Calculated properties

compound & symmetry & lab value & theory & remark & calculated band gap [eV] \\
\hline
trigonal indium tellurate & No. 149 & - & HSE & - & 2.69 \\
orthorhombic PtCaGe & No. 62 & - & r²SCAN & - & 0.00 \\
orthorhombic Co$_{2}$Y$_{2}$I & No. 65 & - & r²SCAN & - & 0.00 \\
FeBe3 & Pm-3m & - & GGA-PBE & - & 0.00 \\
trigonal NaGeSbTe$_{3}$ & No. 156 & - & HSE & - & 1.15 \\
NiNd2Ge3 & Pmm2, orthorhombic & - & r²SCAN & 4f levels left out & 0.00 \\
cubic ZrTh$_{3}$O$_{8}$ & No. 221 & - & HSE & - & 5.12 \\
tetragonal niobium(IV) oxide & No. 88 & NbO2 (distorted rutile, body-centred tetragonal, I41/a): band gap 0.85 eV (film, optical absorption) & r²SCAN & - & 0.51 \\
orthorhombic TiTl$_{2}$O$_{3}$ & No. 63 & - & HSE & - & 1.54 \\
trigonal TaRhBa$_{2}$O$_{6}$ & No. 164 & - & HSE & - & 4.08 \\
rhombohedral BiYO$_{3}$ & No. 148 & BiYO3 (defective fluorite-type cubic, Fm-3m): smallest direct gap 3.6 eV (film, spectroscopic ellipsometry and optical transmission) & HSE & - & 4.00 \\
KSbO3 & R-3 & - & HSE06+D3 & - & 4.91 \\
rhombohedral lithium chlorate & No. 148 & - & HSE & - & 6.50 \\
tetragonal InPd$_{7}$Po$_{2}$ & No. 99 & - & r²SCAN & - & 0.00 \\
SnO2 & C2/m & SnO2 (phase not stated): band gap 3.5 eV (approximate value, undoped n-type) & r²SCAN & - & 2.06 \\
Ag2BiSbO6 & R3 & - & r²SCAN & - & 0.00 \\